Calculated properties

crystal  symmetry  system  theory  remark  result  experimental value
Cd1 S2 Zn1  P3m1, No. 156  -  PET-OMAD-S (machine-learned potential)  -  energy of formation -0.7 eV per atom  -
Al2 Mg1 S2 Se2  R-3m, No. 166  P replacing Se, -2.4% biaxial strain in the (0001) plane (indexed on the ordered cell), 1 in 8  PBE+D3(BJ)  -  calculated widest gap near the Fermi level 2.318 eV; calculated gap between filled and empty levels 0.000 eV  -
BiPO5  Cc  Ge substituting for Bi, 1 in 6  DFT (PBEsol)  -  net spin moment of the cell 0.986 μB; largest spin moment on one atom 0.171 μB  -
Al1 As1 P1 Tl1  P3m1, No. 156  (11-20) slab, 6.2 Å thick  PBE0@PBE  -  calculated smallest direct gap 2.467 eV  -
Co1 Pd1  P-6m2, No. 187  -  PET-OMat-S (machine-learned potential)  -  volume 13 Å³ per atom  -
S3 W1  P4/ncc, No. 130  nanosheet, 2-layer stack  PBE+rVV10L  -  electron affinity 4.8 eV  -
Si1 Sn1  Imm2, No. 44  -  DFT (PBEsol)  -  energy of formation 0.1 eV per atom  -
Ge2 S5 Sc2  P-3m1, No. 164  nanosheet, 1L nanosheet  rev-vdW-DF2  -  hole mass (harmonic mean over directions) 1.198 m_e  -
C5 Ti8  R-3m, No. 166  neutral Ti vacancy (3-fold site), Ti-rich limit, 26-atom supercell  DFT (PBEsol)  -  defect formation energy 4.9 eV  -
Cu1 Se2  Pnnm, No. 58  -  PET-OMat-S (machine-learned potential)  -  energy of formation -0.1 eV per atom  formation enthalpy -43.1 kJ/mol, or -0.149 eV per atom (at 298 K, by calorimetry)
PtPd  C2/m  (100) surface, 13.7 Å film  DFT (PBEsol)  doubtful: it includes the strain energy of another functional's geometry  surface energy 1.9 J/m²  -
Co2 La1 Sc1 Te2  P-4m2, No. 115  -  r2SCAN meta-GGA  -  calculated band gap 0.7 eV  -
Bi1 Ga6 O14 P1  R3m, No. 160  -  DFT (PBE)  -  volume 12 Å³ per atom  -
Al2 C1 O1  P-6m2, No. 187  Sn replacing Al (next to 3 C and 2 O), 1 out of 16  DFT-LDA  doubtful  net spin moment of the cell 0.257 μB; largest spin moment on one atom 0.056 μB  -
α-cristobalite GeO2  P41212  (001) surface, 5.5 Å film  HSE06@PBE  -  calculated band gap 3.9 eV  bulk GeO2 (rutile, P42/mnm): band gap 4.68 eV (10 K, optical absorption)
Bi1 Sb3 Se1 Te5  Cm, No. 8  neutral Bi-on-Sb antisite (site 3 of 3), 30 atoms per supercell, pure elements as reference  SevenNet-0+D3(BJ) (machine-learned potential)  -  defect formation energy -0.3 eV  -
Co3 Ge2 Si1 Ti3  P3, No. 143  neutral Ge vacancy (next to 6 Co and 3 Ti), 27 atoms per supercell, pure elements as reference  r2SCAN meta-GGA  -  defect formation energy 2.7 eV  -
SiGe  P1  -  DFT (PBEsol)  -  calculated gap between filled and empty levels 0.163 eV  -
Ge1 Hf1 Mg2 O6  R3, No. 146  Al replacing Hf, 1 out of 4  r2SCAN meta-GGA  -  net spin moment of the cell 1 μB; largest spin moment on one atom 0.137 μB  -
C1 La1 Lu1 O1  R3m, No. 160  (11-20) slab, 5.3 Å thick  DFT (PBEsol)  -  calculated band gap 0.2 eV  -
Mo1 S4 Ta1  P-6m2, No. 187  Re replacing Mo, 1-in-4 doping, with -1.2% equibiaxial strain parallel to (0001)  DFT-LDA  doubtful: it includes the strain energy of another functional's geometry  substitution energy 1.3 eV  -
Os1 P4 Ru1  P21/c, No. 14  -  DFT (PBEsol)  -  bulk modulus 217 GPa  -
Al1 Ga3 N4  Cm, No. 8  neutral Ga vacancy (site 3 of 6), supercell of 32 atoms  PW91  -  net spin moment of the cell 3 μB; largest spin moment on one atom 0.259 μB  -
ScAlN2  R3m  (11-20) surface, 8.2 Å film  HSE06 hybrid DFT  -  electron affinity 2.0 eV  -